DFT results

Ge3P4 [Fd-3m]
functional: r2SCAN+SOC
volume per atom: 19.3 Å^3/atom

CaSc2O4 (calcium scandate) [Fd-3m]
functional: PBEsol
calculated VBM–CBM gap: 3.74 eV

AlSb [F-43m], +2.4% biaxial strain in the (110) plane
functional: r2SCAN
calculated smallest valence-to-conduction band gap at the same k-point: 1.484 eV
observed: unstrained AlSb (zincblende, F-43m): smallest direct gap 2.3 eV (295 K, critical point E0, electroreflectance)

Sc3AlN [Pm-3m]
functional: PBEsol
volume per atom: 16.8 Å^3/atom

Pt2Mo-type Ni2V [Immm], +1% strain applied along the [001] axis
functional: HSE06
electronic density of states near the Fermi level (within about 0.2 eV): 0.597 states/eV per atom
average v_F: 5.018 10⁵ m/s
energy difference ΔE with respect to the unstrained lattice: 0.815 meV per atom
σ (uniaxial, tension positive): 2.411 GPa

Ba2Bi2O2S3 [C2/m]
functional: MACE-MPA-0 (machine-learned potential)
minimum optical phonon frequency ω_min at the Γ point (imaginary modes negative): 19.97 cm⁻¹

Nb2S [P4/nmm], +3% strain along [110], no Poisson relaxation
functional: HSE06+D3(BJ)
remark: without LO-TO splitting
top zone-centre optical mode: 337 cm⁻¹

Mn3ZnTe4 [R3m]
functional: SevenNet-0 (machine-learned potential)
remark: not the ground state
stiffness matrix element C44: 5.99 GPa
isotropic Poisson ratio (VRH): 0.396
speed of sound (longitudinal, polycrystalline): 3.245 km s⁻¹
polycrystalline transverse sound velocity: 1.345 km s⁻¹
Debye characteristic temperature from elastic data: 143.3 K

CaZrSi2O7 [C2]
functional: rigid-ion Morse (force field)
volume per atom: 12.6 Å^3/atom
observed: volume 12.38 Å³/atom (diffraction)

Ag5Sr [F-43m], pressure: 1 GPa
functional: WC
remark: doubtful
electronic density of states near the Fermi level (within about 0.2 eV): 0.483 states/eV per atom

Pt3Au5 [P4/mmm]
functional: MACE-MPA-0 (machine-learned potential)
stiffness matrix element C44: 44.00 GPa
isotropic Poisson ratio (VRH): 0.403
speed of sound (longitudinal, polycrystalline): 3.323 km s⁻¹
polycrystalline transverse sound velocity: 1.340 km s⁻¹
Debye characteristic temperature from elastic data: 175.5 K

Ti3Fe6In2Ga [Immm]
functional: PBEsol
electronic density of states near the Fermi level (within about 0.4 eV): 0.920 states/eV per atom
spin polarisation of the electronic states near the Fermi level: -54.65 %
Voigt–Reuss–Hill shear modulus: 96.67 GPa
Young's modulus (Voigt–Reuss–Hill average): 248.5 GPa
Γ-point frequency of the computational cell's topmost phonon branch: 281.0 cm⁻¹
largest local spin magnetic moment μ_spin: 0.633 μB